Calculated properties

With PBEsol, we obtain for Mo₂Ru₃Ni in P6̄m2, No. 187 a bulk elastic modulus of 285 GPa.
Calculations on Ti₃N₂ in R3m, No. 160 (at the lattice parameters of Hf₃N₂) with r2SCAN (remark: doubtful: two programs disagree under PBEsol) yield a free-carrier plasma energy in the ab plane of 2.344 eV, an unscreened plasma frequency along c of 2.344 eV, a product of resistivity and electron mean free path in the ab plane of 20.51 10⁻¹⁶ Ω m² and a c-axis resistivity scaling figure of merit (ρ_0λ) of 17.91 10⁻¹⁶ Ω m².
Calculations on Hf₃NbN₄ in P6̄m2, No. 187 with PBEsol yield a computed E_gap of 0.00 eV.
With HSE06, we obtain for YV₂Ga₂ in I4/mmm, No. 139 (under 10 GPa pressure) an electronic density of states near the Fermi level (within about 0.2 eV) of 0.661 states/eV per atom.
With PBEsol, we obtain for RhNiAl2 in P4/mmm an electrical resistivity at 300 K of 9.7 μΩ-cm.
With PET-OMAD-S (machine-learned potential), we obtain for Be₃Cd₂Zn₂Se₇ in R3m, No. 160 a volume of 21.5 Å^3/atom.
Calculations on AlB₃N₃As in Cm, No. 8 with vdW-DF2 yield an electronic density of states near the Fermi level (within about 0.2 eV) of 0.081 states/eV per atom.
With BEEF-vdW, we obtain for ZrMoSi₆ in P4/mmm, No. 123 a volume of 14.8 Å^3/atom.
With PBEsol, we obtain for Mg₂CdBN₃ in P6₃/mmc, No. 194 an elastic stiffness c44 of 17.48 GPa, a Poisson's ratio (Hill) of 0.385, a polycrystalline longitudinal sound velocity of 6.120 km s⁻¹, a polycrystalline shear wave velocity of 2.650 km s⁻¹ and a θ_D from the mean sound velocity of 372.9 K.
With r2SCAN, we obtain for ordered Hg₀.₂Zn₀.₈Se₀.₆Te₀.₄ in R3m, No. 160 a min. optical phonon freq. at Γ (imag. as negative) of 18.52 cm-1.
Calculations on NiCuAg₃ in Cm, No. 8 (under 16 GPa pressure) with r²SCAN+rVV10 yield an electronic density of states near the Fermi level (within about 0.2 eV) of 0.368 states/eV per atom.
Calculations on ScBiO₄ in Cmmm, No. 65 with r2SCAN yield an orientationally averaged effective hole mass (harmonic average) of 1.650 m0.
With PBEsol, we obtain for Ag₃H₂F in I4/mmm, No. 139 (remark: without LO-TO splitting) an ω_max(Γ) of 1557 cm-1.
With r2SCAN, we obtain for ordered Sr₀.₂₅Ca₀.₇₅ClBr in Cm, No. 8 a total (electronic + ionic) dielectric constant of 6.6.
With WC, we obtain for ordered Ba₀.₅Sr₀.₅MgSe₀.₅S₁.₅ in Pmm2, No. 25 an orientationally averaged effective hole mass (harmonic average) of 0.567 m0.
Calculations on Ba₂SrO₃ in Immm, No. 71 (-3% uniaxial deformation along [010]) with r2SCAN yield a computed lowest direct band-gap energy E_dir of 2.271 eV.
Calculations on cubic perovskite SrSiO₃ (under 15 GPa pressure) with r²SCAN+D4 yield a min. optical phonon freq. at Γ (imag. as negative) of 286.5 cm-1, a mean electronic dielectric constant ε_∞ of 3.633, a static refractive index n(0) averaged over directions of 1.906 and a birefringence (n_e − n_o) of 0.000. In experiments on SrSiO3 (monoclinic) at ambient pressure, the refractive index is 1.599 (at 589 nm, smaller of two listed indices).
With PBEsol, we obtain for MgCdZnTe3 in Cm an orientationally averaged effective hole mass (harmonic average) of 0.258 m0, a modulus of rigidity (Hill average) of 15.43 GPa, a VRH-averaged elastic modulus E of 41.22 GPa, a Poisson's ratio (Hill) of 0.336 and a polycrystalline longitudinal sound velocity of 3.498 km s⁻¹.
With LDA, we obtain for Ba₂RuAlO₆ in Fm3̄m, No. 225 (shear strain of +1.5% between the [110] and [001] directions) (remark: not the ground state) an electronic density of states near the Fermi level (within about 0.2 eV) of 0.433 states/eV per atom, a spin polarization near the Fermi level of 13.97 % and a largest single-site spin moment (m_max) of 1.264 Bohr magnetons.
With LDA, we obtain for ordered La₃Al₀.₅In₀.₅C in Fm3̄m, No. 225 a volume of 27.1 Å^3/atom.
With PBEsol, we obtain for Na3H2At in I4/mmm a volume of 20.7 Å^3/atom.
Calculations on ordered Ba₀.₅Sr₀.₅PdP in P3̄m1, No. 164 with PET-OMat-S (machine-learned potential) (remark: without LO-TO splitting) yield an ω_max(Γ) of 274 cm-1.
Calculations on GaAlN2 in R3m (+0.5% uniaxial strain along [11-20]) with PBEsol on HSE06 bands + spin-orbit coupling (remark: doubtful: the differences between the cells may be largely numerical noise or rounding) yield a 300 K electron mobility averaged over x, y and z of 1458 cm² V⁻¹ s⁻¹ and an electron mobility along the stress direction at 300 K of 1532 cm² V⁻¹ s⁻¹. Experiment gives Al0.5Ga0.5N (alloy, P63mc) an electron mobility of 74 cm²/(V s) (film, 4.4e+18 carriers per cm³, n-type, Si-In co-doped).
Calculations on TaSb₂ in I4/mmm, No. 139 (at the lattice parameters of HfSb₂) with LAK yield an electronic density of states near the Fermi level (within about 0.2 eV) of 0.541 states/eV per atom.
Calculations on SrPt₂ZnGa in I4̄m2, No. 119 with LDA yield an electronic density of states near the Fermi level (within about 0.2 eV) of 0.421 states/eV per atom.
Calculations on Sm₂Rh₆BC in Fm3̄m, No. 225 with r2SCAN (remark: doubtful: the cell isn't fully relaxed) yield a volume of 14.9 Å^3/atom.
With r2SCAN, we obtain for Cu3Rh2Pt in P3m1 an electrical resistivity at 300 K of 17.7 μΩ-cm.
Calculations on WTi in Fd-3m with PET-MAD-S 1.6 (machine-learned potential) yield a volume of 16.1 Å^3/atom.
With r2SCAN, we obtain for Cu₂O₃ in Fdd2, No. 43 (at the lattice parameters of Ag₂O₃) a ⟨d_NN⟩ of 1.858 Å and a mean distance between the copper site and the 4 closest atoms of 1.932 Å.
With r2SCAN, we obtain for L21 TaCo₂Al an electronic density of states near the Fermi level (within about 0.2 eV) of 0.206 states/eV per atom, an average Fermi velocity of 4.962 10⁵ m/s, a spin polarization near the Fermi level of 100 % and a largest single-site spin moment (m_max) of 1.167 Bohr magnetons. As measured, it has an ordered moment of 0.75 μB (for Co).
With PBEsol, we obtain for ordered Cs₀.₅Rb₀.₅SnF₃ in Amm2, No. 38 a volume of 22.5 Å^3/atom.
With r2SCAN, we obtain for PbSiGe₂ in C2/m, No. 12 (at the lattice parameters of SnSiGe₂) (remark: without LO-TO splitting) an ω_max(Γ) of 397 cm-1.